Calculated properties

Calculations on tetragonal Pt$_4$Rh$_5$ (No. 139) (+1.5% uniaxial strain along [110]) with SevenNet-l3i5 (machine-learned potential) yield a volume of 14.9 Å³ per atom. With HSE06, we obtain for orthorhombic Zn$_6$SSe$_2$Te$_3$ (No. 38) a volume of 25.4 Å³ per atom. When unstrained PbCsBr3 (Pnma) is measured, the volume is 39.66 Å³/atom (293 K, diffraction). Calculations on tetragonal PbCsBr$_3$ (-2% uniaxial strain along [001]) with PBEsol yield a volume of 38.9 Å³ per atom. With r2SCAN, we obtain for cubic GaY$_3$O (No. 221) a volume of 20.6 Å³ per atom. Calculations on cubic GaIn$_4$CuO$_8$ (No. 216) with PBEsol yield a volume of 12.7 Å³ per atom. With rVV10, we obtain for C₁₂H₁₆Cl₂AuN₄O₂ (P1̄, No. 2) (-1.6% biaxial strain parallel to (001)) a volume of 9.8 Å³ per atom. With r2SCAN+rVV10, we obtain for monoclinic CoSbS$_3$ (No. 12) a volume of 19.9 Å³ per atom. Measurements on SnTe (Fm-3m) find a volume of 31.11 Å³/atom (diffraction). With r2SCAN, we obtain for rock salt SnTe (No. 225) a volume of 32.3 Å³ per atom. With WC, we obtain for Sr2BiSbO4BrCl (Pm) a volume of 21.8 Å³ per atom. With r2SCAN, we obtain for orthorhombic BiAlS (No. 36) (-2% biaxial strain in the (001) plane) a volume of 26.8 Å³ per atom. In the lab, H3GaNF3 (Aem2) shows a volume of 9.14 Å³/atom (diffraction). With PET-OMat-S+D3(BJ) (machine-learned potential), we obtain for H3GaNF3 (Aem2) a volume of 9.2 Å³ per atom. With SCAN, we obtain for trigonal Tl$_3$ClBr$_2$ (No. 164) a volume of 35.2 Å³ per atom. Calculations on orthorhombic ordered W$_{0.5}$Mo$_{0.5}$ReTe$_4$ (No. 44) with rev-vdW-DF2 yield a volume of 25.6 Å³ per atom. Calculations on orthorhombic Ni$_2$PdFe$_2$Mn (No. 47) (at 1.5 GPa) with PBEsol yield a volume of 11.5 Å³ per atom. With r2SCAN+SOC, we obtain for SnC (R3m) a volume of 16.1 Å³ per atom. Calculations on B2 ZnEr with PBEsol yield a volume of 21.6 Å³ per atom.